Computed values

Al2Pb2Ba2O7 (#147)
functional: r2SCAN
crystal density: 6.48 g/cm³
formation energy with respect to competing phases: -13 meV atom⁻¹
cohesive energy Ec: 5.47 eV/atom

TaCuRb2S4 (#70)
functional: HSEsol
V/N: 27.9 Å^3/atom
measured: volume 28.19 Å³/atom (diffraction)